First-principles data

Within r2SCAN+rVV10, monoclinic Sn4(CO3)Br6·H2O(010) surface (space group P2_1/m) is found to have an electron affinity (semilocal DFT) of 3.55 eV and an ionization energy (IE) calculated with a semilocal XC functional of 6.40 eV.

Within r2SCANh, PbCu16Cd7Si8Se24S8 (space group Cm) is found to have a volume of 21.7 Å³ per atom.

Within HSE06, imiterite Ag2HgS2 is found to have a computed VBM–CBM gap of 1.44 eV.

Within r2SCAN, triclinic Ti5Mo (space group P-1) is found to have an incompressibility of 127 GPa.

A Ca atom occupying an Er lattice site (CaEr) in monoclinic Ba2ErBiO6 (space group C2/m) was studied in r2SCAN, against HSE06's band edges (remark: 4f levels left out), where its E_C − E_D equals 2.93 eV, its acceptor energy level E_A measured from the top of the valence band equals 0.73 eV and its min(E_T − E_V, E_C − E_T) for the deepest defect level equals 0.73 eV.

CuIn2Se4 (space group Fd-3m) was studied in r2SCAN+rVV10 (remark: with most of the surface rearranged), where its weighted surface energy of the Wulff shape equals 0.43 J m-2, its flatness of the equilibrium crystal shape equals 1, its Wulff shape elongation equals 1, its ECS sphericity equals 0.97 and its E_f of a 5 nm nanoparticle equals -0.423 eV per atom.

Within r2SCAN+rVV10, tetragonal ZnP4 (space group P4_12_12) is found to have a magnetic moment of 0.00 μB/atom.

Within the study of a defect (r2SCAN+rVV10, along one configuration coordinate), a Cu atom occupying a Hg lattice site (CuHg) in α-HgS is found to have a FWHM of the defect emission band at room temperature of 0.31 eV and a defect Huang-Rhys factor S of 18.0.

Within r2SCAN, monoclinic CuNi2O4 (space group C2/m) is found to have a max. atomic moment of 0.92 μ_B, a net magnetization of 0.17 T and a modulus of the electron spin polarization P(E_F) of 100 %.

Within r2SCAN, monoclinic Zr2ON2 (space group C2/m) is found to have a volumetric mass density of 6.18 g/cm^3, a decomposition energy (negative if stable) of 59 meV/atom and an E_coh per atom of 7.09 eV per atom.

Within r2SCAN+rVV10, orthorhombic Sc3Ge4 (space group Cmcm) is found to have a volumetric mass density of 5.37 g/cm^3, a decomposition energy (negative if stable) of 20 meV/atom, an E_coh per atom of 4.90 eV per atom and a density of states at the Fermi level of 0.29 per eV per atom.

YGa (space group Cmcm) was studied in r2SCAN, where its volume equals 23.9 Å³ per atom. When YGa (Cmcm) is measured, the volume is 23.79 Å³/atom (diffraction).

Within r2SCAN+rVV10, rhombohedral ZnCN2 (space group R-3m) is found to have a computed VBM–CBM gap of 2.49 eV. In experiments on ZnCN2 (I-42d), the band gap is 4.32 eV (indirect gap).

tetragonal ThGa2 (space group I4_1/amd) was studied in PBEsol, where its formation energy per atom equals -0.67 eV per atom. Experimentally, it has a formation enthalpy of -165.3 kJ/mol, or -0.5711 eV/atom (298.15 K, high-temperature gallium solution calorimetry).

rhombohedral Mg3Ag4In(01-18) surface (space group R-3m) was studied in r2SCAN, where its electron work function equals 4.21 eV.

Within r2SCAN, monoclinic HoCuW2O8 (space group P2/c) is found to have an optical dielectric constant calculated with r2SCAN of 6.29.

The (210) surface of ScPtAl (space group Pnma) was studied in r2SCAN, where its electron work function equals 3.98 eV.

chalcopyrite LiGaTe2 (space group I-42d) was studied in HSE06, where its computed E_g^dir equals 2.57 eV and its computed E_gap with SO coupling equals 2.22 eV. In the lab, it shows a band gap of 2.41 eV.

Within HSE06, CuGaO2 (space group Pna21) is found to have a computed E_g^dir of 1.55 eV and a computed E_gap with SO coupling of 1.39 eV. Measurements on it find a band gap of 1.47 eV (powder, diffuse reflectance absorption edge).

monoclinic Mn13Ga4Ge2Sb2O28 (space group C2/m) was studied in r2SCAN+U, where its volume equals 12.1 Å³ per atom.

Within r2SCAN, orthorhombic BaPdAs2(001) surface (space group Cmcm) is found to have a surface energy of 0.63 J m-2.

Within r2SCAN, Cu2GaS3 (space group Cc) is found to have a rigidity modulus of 32 GPa and a Young modulus of 85 GPa.

Within RPBE, cubic AlMo4Se8(100) surface (space group F-43m) (remark: on (100), next to Mo) is found to have a DFT-RPBE CO2 dissociation barrier starting from the gas-phase molecule of 2.048 eV, a dissociative chemisorption energy of CO2 with fragments on neighbouring sites at the RPBE level of 0.35 eV and an E_TS for CO2 dissociation in RPBE of 2.05 eV.

The (131) surface of ZrTi5C6 (space group C2/m) was studied in r2SCAN (remark: on (131), O next to Zr, H to C), where its r2SCAN dissociative adsorption energy of H2O (adjacent fragments) equals -1.06 eV.